Benchmark for AgGaTe2 (I-42d)

### Hole mobility at 300 K
| source | value | notes |
|---|---|---|
| expt. | 87 cm²/(V s) | 1.1e+16 carriers per cm³, 295 K, Hall mobility |
| AMSET without the carriers' screening of phonons (r2SCAN's bands fitted to HSE06's, with spin-orbit coupling) | 201 cm²/(V s) | calculated |
| PBEsol on HSE06 bands + spin-orbit coupling | 313.7 cm²/(V s) | calculated |

### Static dielectric constant
| source | value | notes |
|---|---|---|
| expt. | 14.5 | along c, 300 K |
| expt. | 15 | chalcopyrite, in the basal plane |
| HSE06+D3 | 10.5 | calculated |
| r2SCAN | 12.3 | calculated |
| r2SCANh | 11.1 | calculated |
| r2SCAN+rVV10 | 12 | calculated |

### Longitudinal speed of sound
| source | value | notes |
|---|---|---|
| expt. | 2.99 km/s | - |
| PET-MAD-S 1.6 (machine-learned potential) | 3.403 km/s | calculated |
| LDA | 3.616 km/s | calculated |
| MACE-MPA-0 (machine-learned potential) | 3.152 km/s | calculated |
| PBE | 3.404 km/s | calculated |
| WC | 3.497 km/s | calculated |
| PET-OMat-S (machine-learned potential) | 3.281 km/s | calculated |
| PBE+D3 | 3.41 km/s | calculated |
| r2SCAN+rVV10, from the elastic constants | 3.49 km/s | calculated |
| r2SCAN+rVV10 | 3.49 km/s | calculated |
| r2SCAN | 3.472 km/s | calculated |
| PBEsol | 3.49 km/s | calculated |
| SevenNet-l3i5+D3(BJ) (machine-learned potential) | 3.052 km/s | calculated |
| SevenNet-l3i5 (machine-learned potential) | 3.125 km/s | calculated |
| PET-OMAD-S (machine-learned potential) | 3.397 km/s | calculated |

### Thermal expansion at 300 K
| source | value | notes |
|---|---|---|
| expt. | 9.12 10⁻⁶/K | chalcopyrite, 301 K, average over axes, X-ray powder diffraction |
| expt. | 4.2 10⁻⁶/K | - |
| PET-OMAD-S (machine-learned potential) | 8.897 10⁻⁶/K | calculated |
| r2SCAN+rVV10 | 7.4 10⁻⁶/K | calculated |
| r2SCAN | 8.158 10⁻⁶/K | calculated |
| r2SCAN, quasi-harmonic to first order | 9.1 10⁻⁶/K | calculated |
| PBEsol | 6.536 10⁻⁶/K | calculated |

### Band gap
| source | value | notes |
|---|---|---|
| expt. | 1.32 eV | chalcopyrite, 298 K, direct |
| expt. | 1.32 eV | chalcopyrite, direct |
| HSE06 | 1.19 eV | calculated |
| r2SCAN | 0.74 eV | calculated |
| evGW@r2SCAN | 1.31 eV | calculated |
| PBE | 0.20 eV | calculated |
| WC | 0.23 eV | calculated |
| GLLB-SC | 0.81 eV | calculated |
| OFR2 | 0.52 eV | calculated |
| PBEsol | 0.27 eV | calculated |
| mBJ | 1.17 eV | calculated |
| PBE0 | 1.75 eV | calculated |
| HSE06@PBE | 1.11 eV | calculated |
| revPBE | 0.18 eV | calculated |
| PBEsol+D3 | 0.33 eV | calculated |
| rMGGAC | 1.45 eV | calculated |

### Lattice constant a
| source | value | notes |
|---|---|---|
| expt. | 6.301 Å | chalcopyrite, 298 K |
| expt. | 6.29 Å | chalcopyrite, 298 K |
| expt. | 6.283 Å | chalcopyrite |
| revPBE+D3 | 6.302 Å | calculated |
| r2SCAN | 6.357 Å | calculated |
| LDA | 6.193 Å | calculated |
| LAK | 6.537 Å | calculated |
| PBEsol | 6.27 Å | calculated |
| B3LYP | 6.504 Å | calculated |
| PBE | 6.406 Å | calculated |
| PBE0 | 6.375 Å | calculated |
| HSE06+D3 | 6.27 Å | calculated |
| r2SCAN+D3 | 6.326 Å | calculated |
| r2SCAN+D4 | 6.337 Å | calculated |
| HSE06 | 6.38 Å | calculated |
| r2SCAN0 | 6.355 Å | calculated |
| r2SCAN-L | 6.407 Å | calculated |